Crystal	Space group	Case	measured	Method	Result
Mg8Cd8OTe3Se12	C2	(20-3) surface	-	r²SCAN	E_surf 0.41 J m-2
ScMg5Ga2	Immm	-	-	r²SCAN+rVV10	calculated density 3.02 g/cm3; energy of cohesion 2.56 eV per atom; density of states at the Fermi level 0.464 per eV per atom
NiAs-type ScTe (101̄1)	-	-	-	r²SCAN	workfunction 2.59 eV
β-SnS	-	-	SnS (Pnma): band gap 1.08 eV (300 K, optical absorption); SnS (alpha-SnS, orthorhombic Pnma): smallest direct gap 1.3 eV (single crystal, 300 K, spectroscopic ellipsometry)	HSE	calculated Eg^dir 1.11 eV; calculated Eg (with SOC) 0.57 eV
In₆WO₁₂ (0001)	R3̄, rhombohedral	-	-	r²SCAN+rVV10	valence band maximum below the vacuum level 7.18 eV
Mg4ZnO5	Cmc21	-	-	a hybrid's calculation of manganese's light (HSE06 ΔSCF on r²SCAN+U's structure, scaled to measurement)	Mn²⁺ emission energy 2.305 eV
Cu₂ZnSnSe₂S₂	Fmm2, orthorhombic	-	-	HSE06 with spin-orbit coupling	Eg,dir − Eg (HSE06+SOC) 0.00 eV; decrease in the HSE06 bandgap on including SOC 0.02 eV
Sr2Ti6O11N2	C2/m	-	-	r²SCAN	calculated density 4.28 g/cm3; energy above the lowest-energy combination of other phases 19 meV atom⁻¹; energy of cohesion 6.55 eV per atom
HgBiSb	C2/m	(010) surface	-	r²SCAN+rVV10	E_surf 0.39 J m-2
Fe₂Ga₃ (112̄0)	P3̄m1, trigonal	-	-	r²SCAN	workfunction 4.62 eV
Li₃Ca₂	R3̄m, rhombohedral	-	-	r²SCAN	atomic volume 30.3 A^3/atom
Sr₂Cu₂ZrS₅	C2/m, monoclinic	-	-	HSE	calculated Eg^dir 1.14 eV
Cu₃TaTe₂Se₂	Cmm2, orthorhombic	-	-	HSEsol	calculated Eg^dir 2.48 eV; calculated Eg (with SOC) 1.78 eV; calculated density 6.73 g/cm3; energy above the lowest-energy combination of other phases 1 meV atom⁻¹
KAsClF₃	Pbca, orthorhombic	-	-	r²SCAN	ε_STH − ε_VBM 3.06 eV; self-trapping energy EST of a hole 1.19 eV; energy barrier for small-polaron hopping of holes 0.505 eV
Cu8Ga7TaO16	P1	-	-	r²SCAN	total magnetic moment per atom 0.00 Bohr magnetons per atom
beta-CdP₂	P4₃2₁2, tetragonal	-	-	GGA-PBEsol	modulus of rigidity (G) 29 GPa; modulus of elasticity in tension 76 GPa